Calculated properties

Compound; Space group; System; Functional; V/N [A^3/atom]; experiment
kesterite Cu2ZnSnSe4; I-4; at 4.5 GPa; DFT (PBEsol); 21; Cu2ZnSnSe4 (I-42m) at ambient pressure: volume 22.93 Å³/atom (diffraction)
CaLa2Se3; P-3m1; -; PET-OMat-S (machine-learned potential); 28; -
AgAuO2; Pmmm; -; WC; 15; -
AlIn2GaTe2SeS; Cm; -; PET-OMat-S+D3(BJ) (machine-learned potential); 30; -
TaTiNi2Ge4; P4mm; at 10 GPa; DFT (PBEsol); 14; -
TiMoN₂; P6̄; -; DFT (PBEsol); 10; -
NiPd₃O₄; Fmmm; -; DFT (PBEsol); 12; -
FeCo₂AlC; P4/mmm; -; MACE-MPA-0 (machine-learned potential); 10; -
InAl3P2Sb2; Amm2; -; DFT (PBEsol); 26; -
LiTlS; P3m1; -; N12; 24; -
NbAsS; Immm; -3% strain applied along the [001] axis; r2SCAN meta-GGA; 18; -
HfTi₃Ge₂C₆; P3m1; -; r2SCAN meta-GGA; 13; -
HfSnO4; Pnc2; -; r2SCAN meta-GGA; 12; -
TiNb₃; P4/nmm; -; HSE06 hybrid DFT; 18; -
NbTaSi₂C₄; P3m1; -0.8% strain applied along the [112̄0] axis; HSE06 hybrid DFT; 12; -
TlGaSSe; P6₃mc; -; r²SCAN+D3(BJ); 26; -